Task: estimate the PBE result for PbSnO2Se in P4/mmm, no. 123 (remark: doubtful).
Answer: density of states within about 0.2 eV of the Fermi level 0.120 states/eV per atom

Q: What does vdW-DF give for InGaNAs in R3m, no. 160 (remark: doubtful)?
A: The density of states within about 0.2 eV of the Fermi level is 0.256 states/eV per atom and the mean Fermi velocity is 3.314 10⁵ m/s.

Q: What does PBE give for Zr3Ag in Pm-3m (-0.5% biaxial strain in the (001) plane)?
A: The density of states within about 0.2 eV of the Fermi level is 1.296 states/eV per atom and the mean Fermi velocity is 2.870 10⁵ m/s.

Q: What does optB88-vdW give for ZrMoSe3Te in P3m1, no. 156?
A: The density of states within about 0.2 eV of the Fermi level is 0.398 states/eV per atom.

Q: What does revTPSS give for CrAlC in R-3m?
A: The density of states within about 0.2 eV of the Fermi level is 0.773 states/eV per atom.

Task: estimate the LDA result for WPI in P-6m2 (at 1 GPa).
Answer: density of states within about 0.2 eV of the Fermi level 0.527 states/eV per atom

Task: estimate the PBE result for Zr2TlC in P63/mmc (+3% biaxial strain in the (11-20) plane).
Answer: density of states within about 0.2 eV of the Fermi level 0.294 states/eV per atom

Task: estimate the PBE result for CSi2 in P-3m1.
Answer: density of states within about 0.2 eV of the Fermi level 0.218 states/eV per atom

Q: What does SCAN give for CsInMoS4 in F-43m, no. 216 (on the lattice of CsLiMoS4)?
A: The density of states within about 0.2 eV of the Fermi level is 0.783 states/eV per atom.

Q: What does PBE give for MnFe2Co in R-3m, no. 166 (+2% uniaxial strain along [11-20]) (remark: doubtful)?
A: The density of states within about 0.2 eV of the Fermi level is 1.330 states/eV per atom, the mean Fermi velocity is 2.788 10⁵ m/s, the spin polarisation near the Fermi level is -14.67 %, the largest spin moment on one atom is 1.915 μB, the energy relative to the unstrained cell is 2.434 meV/atom and the uniaxial stress, positive in tension is 3.481 GPa.

Task: estimate the PBE result for PrYAl4 in F-43m, no. 216 (-1% biaxial strain in the (001) plane) (remark: doubtful: the cells may be in different spin or electronic states, so their differences needn't come from the stated change).
Answer: density of states within about 0.2 eV of the Fermi level 1.644 states/eV per atom, spin polarisation near the Fermi level 60.01 %, largest spin moment on one atom 2.022 μB and energy relative to the unstrained cell 0.105 meV/atom

Task: estimate the AM05+SOC result for osbornite (TiN).
Answer: density of states within about 0.2 eV of the Fermi level 0.416 states/eV per atom and mean Fermi velocity 7.173 10⁵ m/s

Q: What does vdW-DF-cx give for TiAl in P4/nmm, no. 129 (-0.5% uniaxial strain along [100])?
A: The density of states within about 0.2 eV of the Fermi level is 0.923 states/eV per atom, the mean Fermi velocity is 2.701 10⁵ m/s, the energy relative to the unstrained cell is 0.182 meV/atom and the uniaxial stress, positive in tension is -0.871 GPa.

Q: What does revPBE give for YRu3Si2 in P6/mmm (remark: doubtful)?
A: The density of states within about 0.2 eV of the Fermi level is 0.920 states/eV per atom.

Q: What does PBE+SOC give for AgAl in P-6m2, no. 187?
A: The density of states within about 0.2 eV of the Fermi level is 0.239 states/eV per atom and the mean Fermi velocity is 9.954 10⁵ m/s.

Q: What does r2SCAN give for Na3Sb in Pmm2, no. 25 (+0.8% uniaxial strain along [010]) (remark: doubtful)?
A: The density of states within about 0.2 eV of the Fermi level is 0.215 states/eV per atom and the mean Fermi velocity is 7.019 10⁵ m/s.

Q: What does rVV10 give for Ag3In in P-3m1, no. 164?
A: The density of states within about 0.2 eV of the Fermi level is 0.291 states/eV per atom and the mean Fermi velocity is 10.96 10⁵ m/s.

Task: estimate the PBEsol+D3 result for CuCdInO3 in P3m1, no. 156.
Answer: density of states within about 0.2 eV of the Fermi level 0.369 states/eV per atom

Task: estimate the PBE result for TaNbAsP in Imm2 (-2.4% biaxial strain in the (100) plane, other dimensions held) (remark: doubtful: the k-mesh, or the interpolation on it, may be too coarse).
Answer: density of states within about 0.2 eV of the Fermi level 0.135 states/eV per atom

Q: What does TPSS give for WTiO4 in Cmmm?
A: The density of states within about 0.2 eV of the Fermi level is 0.623 states/eV per atom.

Q: What does revPBE give for LiPt6Cd in P4/mmm, no. 123?
A: The density of states within about 0.2 eV of the Fermi level is 0.716 states/eV per atom.

Q: What does LDA give for Hf3Zr2C2N3 in Cm, no. 8?
A: The density of states within about 0.2 eV of the Fermi level is 0.242 states/eV per atom.

Task: estimate the PW91 result for Ta2W3 in Fmmm, no. 69.
Answer: density of states within about 0.2 eV of the Fermi level 0.538 states/eV per atom

Experimentally, CoPt (P4/mmm) has an ordered moment of 1.7 μB (for Co, on a powder).
Q: What does WC give for CoPt in Pm-3m, no. 221?
A: The density of states within about 0.2 eV of the Fermi level is 1.699 states/eV per atom, the spin polarisation near the Fermi level is -79.54 % and the largest spin moment on one atom is 1.888 μB.

Task: estimate the rSCAN result for TaPtS4 in P2/m, no. 10 (at 2 GPa).
Answer: density of states within about 0.2 eV of the Fermi level 0.560 states/eV per atom

Task: estimate the PBE result for Ni2Ge3 in P-3m1, no. 164.
Answer: density of states within about 0.2 eV of the Fermi level 0.511 states/eV per atom

Q: What does PBEsol give for MnFe7 in Cmmm (+1% biaxial strain in the (010) plane)?
A: The density of states within about 0.2 eV of the Fermi level is 1.018 states/eV per atom, the spin polarisation near the Fermi level is 44.72 %, the largest spin moment on one atom is 2.160 μB, the energy relative to the unstrained cell is 2.608 meV/atom and the mean in-plane stress, positive in tension is 3.845 GPa.

Q: What does PBE give for LuCo2GeSi in I4mm, no. 107 (on the lattice of LaCo2GeSi)?
A: The density of states within about 0.2 eV of the Fermi level is 0.695 states/eV per atom.

Task: estimate the PBE result for CaTiAsBr in Pmm2.
Answer: density of states within about 0.2 eV of the Fermi level 0.776 states/eV per atom, mean Fermi velocity 2.653 10⁵ m/s, spin polarisation near the Fermi level 73.00 % and largest spin moment on one atom 1.445 μB

Q: What does PBEsol give for MgCd2NiO4 in P3m1?
A: The density of states within about 0.2 eV of the Fermi level is 0.228 states/eV per atom, the spin polarisation near the Fermi level is -82.05 % and the largest spin moment on one atom is 1.438 μB.

Task: estimate the LAK result for PbHfCSn in R3m.
Answer: density of states within about 0.2 eV of the Fermi level 0.236 states/eV per atom

Q: What does PW91 give for NaSn2 in I4/mmm, no. 139?
A: The density of states within about 0.2 eV of the Fermi level is 0.472 states/eV per atom.